formula  symmetry  case  observed  theory  volume per atom [Å³/atom]
Pd5Sr  #216  -  Pd5Sr (P6/mmm): volume 18.37 Å³/atom (diffraction)  PET-OMat-S (machine-learned potential)  18.5
PbPd2  #194  -  -  AM05  17.4
B2 IrAl  Pm-3m  at 12 GPa  -  GGA-PBEsol  12.8
2H-zinc sulfide  -  -  volume 19.81 Å³/atom (diffraction)  HISS  19.6
AlNaSiO4  #82  -  AlNaSiO4 (P32): volume 13.44 Å³/atom (300 K, diffraction)  SevenNet-0+D3(BJ) (machine-learned potential)  13.4
ordered Pb2CdTe2.5Se0.5  #12  -3% (001) biaxial strain  -  r²SCAN  30.9
ordered ZrFe4Si0.5Ge1.5  #38  treated as non-magnetic  -  HSE  12.6
YI3O9  P21/c  -  -  r²SCAN  15.2